First-principles data

Calculations on the (10-10) surface of ScInAl2O6 [P-3m1] (8.4 Å film) with PBEsol yield an ionization potential of 5.90 eV.

Calculations on the (010) surface plane of beta-silver telluride (slab thickness = 4.4 Å) with revPBE yield an ionization potential of 3.99 eV.

With PBE, we obtain for the (110) surface plane of aluminum tantalate (AlTaO4) [C2/m] (slab thickness = 7.2 Å) an ionization potential of 7.20 eV.

Calculations on the (001) surface plane of silicon (Si) [C2/m] (d_slab = 20.4 Å, hydrogen termination) with TPSS yield an ionization potential of 4.72 eV.

With PBEsol, we obtain for a sheet of TiS3 [P21/m] (2 layers) an ionization potential of 5.40 eV.

With PBEsol, we obtain for the (100) surface plane of LaSi2NbO8 [I-4m2] (slab thickness = 6.9 Å) an ionization potential of 7.22 eV.

With PBE+D3(BJ), we obtain for the (11-20) surface of Cu2AlGaO4 [P-3m1] (7.4 Å film) an ionization potential of 4.85 eV.

Calculations on the (11-20) surface plane of cadmium mercury zinc sulfide (Cd2HgZn2S5) [R3m] (slab thickness = 8.0 Å) with PBEsol yield an ionization potential of 6.01 eV.

With optB88-vdW, we obtain for an ultrathin sheet of hafnium zirconium tin selenide (HfZrSnSe6) an ionization potential of 5.94 eV.

Calculations on an ultrathin sheet of B2CSe [R3m] (1-layer) with rev-vdW-DF2 (remark: doubtful) yield an ionization potential of 4.04 eV.

Calculations on the (100) surface plane of rutile germanium dioxide (slab thickness = 6.7 Å) with r2SCAN yield an ionization potential of 8.88 eV.

With PBE, we obtain for the (11-20) surface plane of Ga3SbAs2 [P3m1] (slab thickness = 4.2 Å) an ionization potential of 5.08 eV.

With PBE, we obtain for the (100) surface plane of hafnium titanate (HfTiO4) [C2/m] (slab thickness = 5.1 Å) an ionization potential of 6.07 eV.

With HSE06@PBE, we obtain for a sheet of WMoO6 [Pm] (1 layer) (remark: doubtful) an ionization potential of 9.85 eV.

With PBE, we obtain for the (010) surface of YScInN3 [Imm2] (9.5 Å film) an ionization potential of 3.88 eV.

With PBEsol, we obtain for the (100) surface plane of indium gallium antimonide (In2GaSb3) [Imm2] (slab thickness = 9.0 Å) an ionization potential of 4.57 eV.

As measured, SrF2 (Fm-3m) has an ionisation energy of 10.96 eV (printed as work function, Fermi energy plus half the gap). With PBEsol+D3(BJ), we obtain for the (111) surface of cubic SrF2 [Fm-3m] (13.3 Å film) an ionization potential of 7.40 eV.

Calculations on the (010) surface plane of LiBeBO3 [P-1] (slab thickness = 11.9 Å) with PBEsol yield an ionization potential of 6.11 eV.

With PBEsol, we obtain for an ultrathin sheet of Sn4S4TeSe3 (remark: doubtful) an ionization potential of 5.50 eV.

In the lab, the (110) surface of ZnS (F-43m) shows an ionisation energy of 7.5 eV ((110) face, photoemission). With r2SCAN, we obtain for the (110) surface plane of cubic zinc sulfide (slab thickness = 7.6 Å) an ionization potential of 6.32 eV.

In the lab, Zn2SnO4 (Fd-3m) shows an ionisation energy of 7.94 eV. With r2SCAN, we obtain for the (010) surface plane of zinc orthostannate (Zn2SnO4) [Pbam] (slab thickness = 14.6 Å) an ionization potential of 6.38 eV.

With PBE, we obtain for the (11-20) surface plane of Ga2CS [R3m] (slab thickness = 8.8 Å) an ionization potential of 4.98 eV.

With rev-vdW-DF2, we obtain for an ultrathin sheet of lead bromide (PbBr2) [P63mc] (2-layer) an ionization potential of 7.11 eV.

With r2SCAN, we obtain for the (100) surface plane of SnGeO4 [I-4m2] (slab thickness = 3.9 Å) an ionization potential of 7.98 eV.

With PBEsol, we obtain for the (11-20) surface plane of magnesium zinc oxide (MgZn2O3) [P3m1] (slab thickness = 8.1 Å) an ionization potential of 5.68 eV.

Calculations on the (11-20) surface plane of Hg2AsI [R3m] (slab thickness = 9.0 Å) with PBEsol yield an ionization potential of 5.22 eV.

Calculations on an ultrathin sheet of BiSb3Te6 with HSE06@PBE yield an ionization potential of 5.12 eV.

Calculations on the (11-20) surface plane of cadmium scandium indium oxide (CdScInO4) [R3m] (slab thickness = 8.7 Å) with r2SCAN yield an ionization potential of 5.64 eV.

With LDA, we obtain for the (010) surface plane of Cd4S3Se [Cm] (slab thickness = 6.4 Å) an ionization potential of 6.24 eV.

Calculations on the (11-20) surface plane of magnesium cadmium zinc sulfide (MgCdZn2S4) [P3m1] (slab thickness = 7.8 Å) with r2SCAN yield an ionization potential of 6.40 eV.

Calculations on a (100) film of SiO2 (about 8 Å thick) with PBE yield an ionization potential of 7.99 eV.

With r2SCAN, we obtain for the (100) surface plane of ferrotapiolite (iron(II) tantalate) (slab thickness = 4.8 Å) an ionization potential of 5.22 eV.